First-principles data

monoclinic GaAlO3, (100) slab, 17.9 Å film by DFT-PBEsol => calculated band-gap energy 3.01 eV; vs lab value: GaAlO3 (alloy, R-3c): band gap = 6.45 eV (film, XPS energy-loss onset)
rock-salt InN (No. 225) by rev-vdW-DF2 => calculated band-gap energy 0.00 eV; vs lab value: InN (phase not stated): band gap = 0.7 eV (approximate, revised value)
2H-SiC (No. 186) by HSE06@PBE => calculated band-gap energy 3.24 eV; vs lab value: band gap = 3.2 eV (2H)
ScCu2PS2 (No. 139), (100) slab, 7.3 Å film by DFT-PBE => calculated band-gap energy 0.00 eV
ZrNF (No. 14) by HSE06@PBE => calculated band-gap energy 3.57 eV
Li2TaNbO6 (R-3) by HSE06@PBE (remark: doubtful: the cell's symmetry or starting geometry may have kept it from a lower structure) => calculated band-gap energy 4.73 eV
GeHf2O6 (No. 21) by PBE0 => calculated band-gap energy 6.70 eV
cesium palladium carbide (Cs2PdC2) (No. 164), (11-20) slab, 8.6 Å film by HSE06@PBE => calculated band-gap energy 1.87 eV
PbCdSSe (R3m), (11-20) surface, 6.0 Å film by HSE06@PBE => calculated band-gap energy 2.10 eV
stishovite (SiO2) (P42/mnm), (110) surface, 8.9 Å film by DFT-PBE => calculated band-gap energy 3.43 eV; vs lab value: bulk SiO2 (P42/mnm): optical gap = 8.75 eV (single crystal, 290 K, optical absorption threshold)
Cs3P2Br9 (No. 164) by DFT-PBEsol => calculated band-gap energy 1.54 eV
Hf-Sn compound HfSn2, (0001)-cut slab, about 13 Å thick, with Si for the outermost Sn by DFT-PBE => calculated band-gap energy 0.00 eV
KHF2 (No. 140) by GW (G0W0@PBEsol) => calculated band-gap energy 11.64 eV
ScSbSTe2, 2D form by DFT-PBE => calculated band-gap energy 0.76 eV
gallium scandium aluminum nitride (Ga3Sc2AlN6) (No. 157) by DFT (LDA) => calculated band-gap energy 2.52 eV
cubic perovskite CsSnI3 by DFT (LDA) => calculated band-gap energy 0.36 eV
cadmium mercury zinc telluride (CdHgZnTe3) (No. 44), (010) slab, 6.7 Å film by HSE06@PBE => calculated band-gap energy 1.87 eV
Fe-Co-Ni compound Fe2CoNi (No. 47), (110) slab, 4.1 Å film by DFT-PBE => calculated band-gap energy 0.00 eV
BiSbBr6 (No. 146) by PBE0@PBE => calculated band-gap energy 3.79 eV
zirconium titanium oxide (ZrTiO4) (No. 31) by hybrid DFT (HSE06) => calculated band-gap energy 4.98 eV; vs lab value: ZrTiO4 (alloy, Pbcn): band gap = 3.65 eV (diffuse reflectance at room temperature)
In5As4Sb (No. 119), (100) slab, 8.8 Å film by PBE+D3 => calculated band-gap energy 0.82 eV
TiGeSi, (010)-cut slab, about 8 Å thick (on the ordered crystal's own axes), with C for the outermost Ge by DFT (LDA) => calculated band-gap energy 0.00 eV
hafnium nickel silicide (HfNiSi2) (No. 31), (100) slab, 3.9 Å film by DFT-PBEsol => calculated band-gap energy 0.00 eV
barium hafnium nitride (BaHfN2) (No. 160) by DFT-PBEsol => calculated band-gap energy 1.67 eV; vs lab value: BaHfN2 (P4/nmm): band gap = 2.17 eV (polycrystal, optical absorption edge)
mercury telluride (HgTe) (No. 216) by PBEsol0 (remark: doubtful: the run may have ended in a false, metastable or unconverged electronic or spin state) => calculated band-gap energy 0.00 eV; vs lab value: band gap = 0.0 eV (zincblende, 298 K, zero-gap, direct)
GaAlSe3 (Cm), (010) surface, 7.6 Å film by HSE06@PBE => calculated band-gap energy 1.84 eV
zirconium oxide (ZrO2) (No. 29) by DFT-PBEsol => calculated band-gap energy 3.86 eV; vs lab value: ZrO2 (phase not stated): band gap = 5.6 eV
Nb-Co-Al compound NbCo2Al (No. 123) by DFT (r2SCAN) => calculated band-gap energy 0.00 eV
wurtzite AlSb (P63mc), (11-20) surface, 10.9 Å film by HSE06@PBE => calculated band-gap energy 1.69 eV; vs lab value: bulk AlSb (zincblende, F-43m): band gap = 1.63 eV
Mg2PBr (R3m), (11-20) surface, 8.5 Å film by PBE0@PBE => calculated band-gap energy 2.63 eV
Al3NPAs (P3m1), (11-20) surface, 3.7 Å film by DFT-PBEsol => calculated band-gap energy 1.70 eV
InGa2Al2As2P3 (No. 8) by HSE06@PBE => calculated band-gap energy 2.00 eV